First-principles data

orthorhombic ordered In0.5Al0.5N [Pmc21], Cd_In, ε_biaxial = +0.8%, strain plane (001) in the ordered-cell basis, doping level 1/8 / r2SCAN meta-GGA / total magnetic moment per cell 0.994 Bohr magnetons / highest spin moment of any atom 0.123 Bohr magnetons
GaAl6 [C2/m], (100) surface, 4.7 Å film / DFT-LDA / DOS within ~0.2 eV of E_F 0.453 states/eV per atom
triclinic Nb2VTaO10 [P1] / GGA-PBE / mixing enthalpy with respect to Cm TaNbO5 and Cm VNbO5 18.89 meV atom⁻¹
In6P3As2Sb [P-4m2], neutral In-on-As antisite, 24-atom cell, from the pure elements / GGA-PBEsol / defect formation enthalpy ΔH_f 2.0 eV
Pd2TeSe3 [P21] / SevenNet-l3i5 (machine-learned potential) / shear modulus (VRH average) 8.43 GPa / Young's modulus E in the Hill approximation 22.31 GPa / ν_VRH 0.323 / longitudinal sound velocity v_l (polycrystalline) 2.245 km s⁻¹ / polycrystalline transverse sound velocity 1.148 km s⁻¹ / Debye temperature from elastic constants 131.0 K
rhombohedral Ga3Ge2 [R-3m] / RPBE / DOS within ~0.4 eV of E_F 0.431 states/eV per atom
FeSi-type RuSi [P213], (001) slab, film thickness 4.7 Å / PBE+D2 / work function φ 4.6 eV
cubic Al6Ca4O12S [I-43m] / GGA-PBE / unit-cell edge length a 9.096 angstrom
GeSi5N8 [I-4], Al substituting for Si (site 1 of 2), 1 in 10 / PET-MAD-S 1.6+D3(BJ) (machine-learned potential) / energy of substitution 0.8 eV
trigonal MoVN2 [P-3m1] / GGA-PBE / volume 9 Å³ per atom
GaAlN2 [Pmn21] / HSE06@PBE / calculated band gap 4.0 eV
rhombohedral ordered Sc0.5Al0.5N [R3m], (11-20) slab, film thickness 8.1 Å / DFT-LDA / ionization potential 4.5 eV
tetragonal Cu2Li2SeTe [P4mm], As_Te, site fraction 1/4 / revTPSS (remark: doubtful: it includes the strain energy of another functional's geometry) / energy of substitution 0.3 eV
orthorhombic VTiSi4 [Amm2], (010) slab, film thickness 5.2 Å / GGA-PBE / γ_surf 1.9 J/m2
AlBN2, Si substituting for B in a sheet, 1 in 8 / DFT-LDA / calculated widest band gap in the vicinity of the Fermi level 2.317 eV / calculated ε(lowest unoccupied) − ε(highest occupied) 0.407 eV
Pt2SnHfS8, sheet / HSE06 hybrid DFT (remark: doubtful: it includes the strain energy of another functional's geometry) / ΔE_mix vs. isostructural 2D HfPtS4 and 2D SnPtS4 16.78 meV atom⁻¹
LaRu2P2 [I4/mmm], (101) surface, 7.5 Å film / GGA-PBEsol / γ_surf 1.8 J/m2
θ-Al2O3 [C2/m], (100) slab, film thickness 17.4 Å / r2SCAN meta-GGA / calculated band gap 5.0 eV [measured: bulk Al2O3 (θ, C2/m): band gap 7.4 eV]
tetragonal PbMgO2 [P4mm], sheet, 2L / DFT-LDA (remark: doubtful) / electron affinity (EA) 2.9 eV
monoclinic Al5Zn2 [C2/m] / SevenNet-0 (machine-learned potential) (remark: without LO-TO splitting) / top zone-centre optical mode 243 cm-1
Sc3CoC4 [Immm], (100) surface, 3.4 Å film / DFT-LDA / calculated band gap 0.0 eV [measured: bulk Sc3CoC4 (Immm): band gap 0 eV (a metal, no gap)]
monoclinic ordered Mg0.4Cd0.6Te [Cm], V_Te× (site 2 of 5), 30-atom simulation cell, with respect to the elemental phases / MACE-MPA-0 (machine-learned potential) / defect formation enthalpy ΔH_f 3.2 eV
2H-CdI2 [P-3m1], sheet, 3 layers / HSE06@PBE / calculated band gap 3.2 eV [measured: CdI2 (P-3m1): band gap 3.48 eV (an indirect gap, at 77 K, by optical absorption, on a single crystal)]
tetragonal Cu2LaGe2 [I4/mmm], (100) slab, film thickness 6.4 Å / rev-vdW-DF2 / work function φ 4.0 eV